Simulation summary

Calculations on tetragonal CuSnO2 (No. 99) with PBE+D3(BJ) yield a formation energy from the elements of -0.82 eV atom⁻¹.
Calculations on zinc-blende aluminum phosphide (No. 216) with DFT-LDA yield a volume of 20.0 A^3/atom.
With DFT (PBEsol), we obtain for orthorhombic InGa2Sb3 (No. 44) (-2% biaxial strain in the (001) plane) a longest Sb bond length in the first coordination shell of 2.801 angstrom and an ε_⊥ (normal to the (001) plane) of 1.921 %.
Calculations on monoclinic In2Ga3AlP6 (No. 8) with SCAN yield a hole effective mass (harmonic mean over directions) of 0.313 m0.
Calculations on bismuth-V with r2SCAN meta-GGA yield a volume of 31.1 A^3/atom. When Bi (R-3m) is measured, the volume is 35.38 Å³/atom (diffraction).
With DFT (PBEsol), we obtain for HfO2 (Pca21) (+2% biaxial strain in the (001) plane) a unit-cell parameter a of 5.309 angstrom, a b-axis lattice constant of 5.098 angstrom, a lattice parameter c of 4.961 angstrom, a mass per unit volume of 10.41 g/cm3, a mean NN distance of 2.067 angstrom and a shortest O nearest-neighbour distance of 2.043 angstrom. Measurements on unstrained HfO2 (phase not stated) find a density of 10.108 g/cm³ (X-ray diffraction).
Calculations on orthorhombic Hf2NbVO8 (No. 35) (-3% uniaxial strain along [100]) with PET-OMat-S (machine-learned potential) yield an elastic strain energy of 13.73 meV per atom and an axial stress under uniaxial loading (tensile positive) of -11.99 GPa.
With PET-OMat-S (machine-learned potential), we obtain for tetragonal Mg2Cd3S4Te (No. 119) a minimum optical phonon frequency ω_min at the Γ point (imaginary modes negative) of 29.84 cm⁻¹.